Computed values

formula; space group; system; method; result; measured
InAsS3; -; 2D sheet; PBEsol; "calculated widest gap near the Fermi level 1.095 eV; calculated gap between filled and empty levels 1.095 eV"; -
SnZnS2; P6_3mc; -; LDA; "calculated widest gap near the Fermi level 0.339 eV; calculated gap between filled and empty levels 0.339 eV"; -
KN2O2SF5; P21/m; -; HSE06+D3(BJ); "calculated widest gap near the Fermi level 5.647 eV; calculated gap between filled and empty levels 5.647 eV"; -
Cd4Zn2S3Te3; P1; Au substituting for Cd (site 3 of 4), 1 in 8; HSE06; "calculated widest gap near the Fermi level 0.797 eV; calculated gap between filled and empty levels 0.000 eV"; -
barium bromide (BaBr2); P31m; neutral vacant Ba site (site 2 of 2), supercell size: 27 atoms; HSE06; "calculated widest gap near the Fermi level 5.065 eV; calculated gap between filled and empty levels 0.000 eV; net spin moment of the cell 2 μB; largest spin moment on one atom 0.246 μB"; -
Hf3PtS8; -; neutral vacant S site (site 4 of 4) in a sheet, supercell size: 36 atoms; PBEsol; "calculated widest gap near the Fermi level 1.114 eV; calculated gap between filled and empty levels 1.114 eV"; -
Na3LuCl6; R-3; neutral Lu on the Na site (site 1 of 2), supercell size: 30 atoms; HSE06; "calculated widest gap near the Fermi level 6.277 eV; calculated gap between filled and empty levels 0.000 eV; net spin moment of the cell 2 μB; largest spin moment on one atom 0.663 μB"; -
Ga2AlN3; Pm; neutral vacant N site (site 4 of 6), supercell size: 48 atoms; HSE06; "calculated widest gap near the Fermi level 2.387 eV; calculated gap between filled and empty levels 0.637 eV; net spin moment of the cell 1 μB; largest spin moment on one atom 0.098 μB"; Ga2AlN3 (alloy, P63mc): band gap = 4.09 eV (film, photoluminescence peak)